First-principles data

Ge₃Si₂Sn (space group Imm2) (under biaxial strain of -1.2% in the (001) plane) was studied in GGA-PBE, where its lowest ω_opt(Γ) (< 0 if imaginary) equals 62.44 cm^-1.

Au3Cd (space group Pm-3m) was studied in vdW-DF-C09, where its lowest ω_opt(Γ) (< 0 if imaginary) equals 89.72 cm^-1.

2H-S₂Sn (space group P3̄m1) (external pressure of 3 GPa) was studied in PBE+D3(BJ), where its lowest ω_opt(Γ) (< 0 if imaginary) equals 209.3 cm^-1 and its average high-frequency dielectric constant equals 9.389. As measured, S2Sn (P-3m1) at ambient pressure has an electronic permittivity of 7.6 (in the basal plane, infrared reflectivity).

β-N₄Si₃ was studied in GGA-PBE, where its lowest ω_opt(Γ) (< 0 if imaginary) equals 176.6 cm^-1, its average high-frequency dielectric constant equals 4.272, its static refractive index n(0) averaged over directions equals 2.067 and its birefringence n∥ − n⊥ relative to the optic axis equals 0.020. In the lab, N4Si3 (P63/m) shows an electronic permittivity of 4 and a refractive index of 2.05 (β, at 589 nm, in the basal plane).

Within PET-OMat-S+D3(BJ) (machine-learned potential), GaScAlN3 (space group Imm2) is found to have a lowest ω_opt(Γ) (< 0 if imaginary) of 138.5 cm^-1.

cubic KNbO₃ (+1.2% [111] uniaxial strain) was studied in PET-MAD-S 1.6 (machine-learned potential), where its lowest ω_opt(Γ) (< 0 if imaginary) equals -218.7 cm^-1.

La₃N₃O₄Si₂ (space group Immm) was studied in PET-OMAD-S (machine-learned potential), where its lowest ω_opt(Γ) (< 0 if imaginary) equals 99.07 cm^-1.

Cd₂IP (space group P3m1) (+3% [112̄0] uniaxial strain) was studied in MACE-MPA-0 (machine-learned potential), where its lowest ω_opt(Γ) (< 0 if imaginary) equals 32.37 cm^-1.

Si5C3 (space group P-43m) (-1.5% biaxial strain in the (001) plane) was studied in GGA-PBE, where its lowest ω_opt(Γ) (< 0 if imaginary) equals 242.8 cm^-1.

Within GGA-PBEsol, BiIn₃O₆ (space group R3) is found to have a lowest ω_opt(Γ) (< 0 if imaginary) of 106.7 cm^-1, an average high-frequency dielectric constant of 5.683, a static refractive index n(0) averaged over directions of 2.384 and a birefringence n∥ − n⊥ relative to the optic axis of -0.091.

L10 FePt (space group P4/mmm) (+1.5% equibiaxial strain in (001), other strain components zero) was studied in GGA-PBEsol, where its lowest ω_opt(Γ) (< 0 if imaginary) equals 158.6 cm^-1.

In₂LaO₆Sb (space group R32) was studied in MACE-MPA-0 (machine-learned potential), where its lowest ω_opt(Γ) (< 0 if imaginary) equals -169.7 cm^-1.